At the r²SCAN level, Th₂(Te₂O₆)(SO₄)₂ (P2₁/c, #14) shows a cell volume per atom of 14.6 Å³ per atom. In experiments on Th2(Te2O6)(SO4)2 (P21/c), the volume is 14.48 Å³/atom (293 K, diffraction). At the PBE level, SrAu₂Si₂ (I4/mmm, #139) shows a cell volume per atom of 20.2 Å³ per atom. As measured, it has a volume of 19.36 Å³/atom (diffraction). At the r²SCAN level, Ni₃Fe₃Se₅S₃ (Cm, #8) shows a cell volume per atom of 18.1 Å³ per atom. At the r²SCAN+U level, RbFe2F6 (Fmmm) shows a cell volume per atom of 14.5 Å³ per atom. In experiments on RbFe2F6 (Pnma), the volume is 14.78 Å³/atom (296 K, diffraction). According to r²SCAN, NaAuCl₂ (I4/mcm, #140) has a cell volume per atom of 24.8 Å³ per atom. According to r²SCAN+rVV10, K₅I₄ (C2/m, #12) has a cell volume per atom of 47.7 Å³ per atom. At the r²SCAN+rVV10 level, orthorhombic BiSbSe3 (Pnma) shows a cell volume per atom of 28.0 Å³ per atom. At the r²SCAN level, CaLuTa₂N₄ (Pnnm, #58) shows a cell volume per atom of 11.7 Å³ per atom.